First-principles data

formula & space group & system & method & remark & result & lab value \\
\hline
AgCu5Si & P4/mmm & in the unit cell of Pd5AgSi & optB88-vdW & - & density of states within about 0.2 eV of the Fermi level 0.398 states/eV per atom & - \\
titanium orthosilicate & I-4 & biaxially strained by +1.5% in the (001) plane & MS-B86bl & - & energy relative to the unstrained cell 2.316 meV/atom; mean in-plane stress, positive in tension 1.280 GPa & - \\
rutile germania & P42/mnm & under uniaxial strain of +2.4% in the [110] direction, other dimensions fixed & revM11 & - & theoretical band gap 9.4 eV & unstrained GeO2 (rutile, P42/mnm): band gap 4.68 eV \\
GaIn2Y2N5 & R-3m & - & TPSS & - & hole mass (harmonic mean over directions) 0.662 m_e & - \\
Ge2SeTe & R3m & - & HLE17 & - & mean electron mass 0.28 electron masses & - \\
ScFeF6 & R-3 & in the unit cell of FeAuF6 & DFT-r2SCAN & - & net moment 0.6 μB per atom & - \\
AuNbTa3 & Cm & - & DFT-r2SCAN & - & density of states within about 0.4 eV of the Fermi level 0.839 states/eV per atom; highest zone-centre vibration of the computed cell 211.3 cm⁻¹; energy of mixing from Ta4Au and Nb4Au in the I4/m structure 0.349 meV/atom & - \\
BaTeI & Immm & - & PET-MAD-S 1.6 (machine-learned potential) & without LO-TO splitting & top optical phonon 180 cm⁻¹ & - \\
copper zinc silicon sulfide & Pc & +1% uniaxial deformation along [100] & DFT-HSE06 & - & volume 18 Å³ per atom & unstrained Cu2ZnSiS4 (Pmn21): volume 18.26 Å³/atom (296 K, diffraction) \\
K2Ba2AsP & P-4m2 & - & DFT (LDA) & doubtful: it includes the strain energy of another functional's geometry & energy of mixing from KBaP and KBaAs in the F-43m structure 1.309 meV/atom & - \\
europium dicarbide & I4/mmm & - & DFT-PBEsol & - & energy of formation -0.1 eV per atom & EuC2 (phase not stated): formation enthalpy -15 kcal/mol (298 K) \\
SnInAgTi & Pmmm & - & PET-OMAD-S (machine-learned potential) & - & shear modulus (Hill average) 32.67 GPa; Young's modulus (Hill average) 87.48 GPa; Poisson's ratio (Hill average) 0.339; longitudinal speed of sound in a polycrystal 3.974 km/s; transverse speed of sound in a polycrystal 1.961 km/s; elastic Debye temperature 245.5 K & - \\
Ga2FeSi & P63/mmc & biaxially strained by -2.4% in the (0001) plane & DFT-HSE06 & - & volume 13 Å³ per atom & - \\
Ga6PdCa & P4/mmm & in the unit cell of CaPdAl6 & MACE-MPA-0 (machine-learned potential) & - & lowest optical phonon at the zone centre (negative if imaginary) 51.84 cm⁻¹ & - \\
ScZnS2 & R-3m & - & PET-OMAD-S (machine-learned potential) & without LO-TO splitting & top optical phonon 316 cm⁻¹ & - \\
CdMgTe2 & P-4m2 & under an applied pressure of 1 GPa & DFT-r2SCAN & - & volume 34 Å³ per atom & - \\
LaSi3 & Pmmn & - & HSE12s & - & density of states within about 0.2 eV of the Fermi level 0.447 states/eV per atom & - \\
Mo2SrBaO8 & I-4m2 & - & DFT-r2SCAN & doubtful & hole mass (harmonic mean over directions) 2.586 m_e & - \\
CdAl4P4Te & R3m & -2% uniaxial strain along [11-20] & DFT-PBEsol & - & theoretical band gap 0.0 eV & - \\
ZnBa2H6 & P-3m1 & - & PBEsol+D3(BJ) & - & static permittivity 15 & - \\
AgYSrS3 & Cmcm & - & DFT-PBEsol & - & mean electron mass 0.76 electron masses & - \\
Au2Hf3 & I4/mmm & - & DFT-HSE06 & - & lowest optical phonon at the zone centre (negative if imaginary) 82.00 cm⁻¹ & - \\
CoRu3Ni4 & P4/mmm & on the lattice of CoPt3Ni4 & PBEsol+SOC & - & density of states within about 0.2 eV of the Fermi level 1.585 states/eV per atom; largest spin moment on one atom 1.791 μB; largest orbital moment on one atom, in size 0.116 μB & - \\
CaAgZn2Al & Imm2 & on the lattice of SrAgZn2Al & DFT-HSE06 & - & density of states within about 0.2 eV of the Fermi level 0.413 states/eV per atom & - \\